Task: estimate the r2SCAN result for Ca7Ni4Sn13 in P4/m, tetragonal.
Answer: a-axis lattice constant 11.207 Å and c-axis lattice parameter 4.590 Å
As measured, Ca7Ni4Sn13 (P4/m) has a = 11.2, c = 4.594 Å (diffraction).

Task: estimate the r²SCAN+rVV10 result for Ca/Si co-doped rocksalt GaN with 8.33% Ca and 8.33% Si on the cation sites (stress-free, one quasi-random Ga40Ca4Si4N48 cell) (remark: not checked against measurements).
Answer: unit-cell parameter a 4.262 Å

Task: estimate the r2SCAN result for Hf0.5Zr0.5O2:Be (Pca2₁, 3.12% cation-site substitution, 1.56% of O sites vacant for charge balance) ((001) film at 0% biaxial strain, one quasi-random Zr16Hf15BeO63 cell) (remark: not checked against measurements).
Answer: unit-cell parameter a 5.261 Å, unit-cell dimension along the b axis 5.049 Å and c-axis lattice parameter 5.096 Å

Task: estimate the LDA result for Ruddlesden-Popper Ca3Ti2O7 (stress-free, space group Cmc21, the ideal Ruddlesden-Popper cell's axes a ≤ b) (remark: this method missed its lab check).
Answer: cell parameter a 3.787 Å, length of lattice vector b 3.787 Å, c-axis lattice constant 19.070 Å and V per formula unit 136.70 Å³

Task: estimate the r²SCAN+rVV10 result for Hf0.5Zr0.5O2:Lu (Pca2₁, 6.25% cation-site substitution, 1.56% of O sites vacant for charge balance) (stress-free, one quasi-random Hf15Zr15Lu2O63 cell) (remark: not checked against measurements).
Answer: unit-cell parameter a 5.255 Å, unit-cell dimension along the b axis 5.051 Å and c-axis lattice parameter 5.086 Å

Task: estimate the r2SCAN result for HfO2:Nd (Pca2₁, 12.5% cation-site substitution, 3.12% of O sites vacant for charge balance) (stress-free, one quasi-random Hf28Nd4O62 cell) (remark: not checked against measurements; the polar phase is strongly distorted).
Answer: unit-cell parameter a 5.251 Å, unit-cell dimension along the b axis 5.103 Å and c-axis lattice parameter 5.156 Å

Q: What does r2SCAN give for Al3Ir in P6_3/mmc, hexagonal (remark: the lattice has imaginary phonons at 295 K in one or more functionals)?
A: The a-axis lattice constant is 4.2718 Å and the c-axis lattice parameter is 7.7455 Å.
Experiment gives it c = 7.756 Å (Na3As type).

Task: estimate the PBEsol result for TiO2 in the rutile structure ((100) film strained 25% of the way to the lattice of RuO2, space group Pnn2, the ideal rutile cell's axes) (remark: not checked against measurements).
Answer: cell parameter a 4.584 Å, length of lattice vector b 4.561 Å, c-axis lattice constant 2.978 Å and V per formula unit 31.13 Å³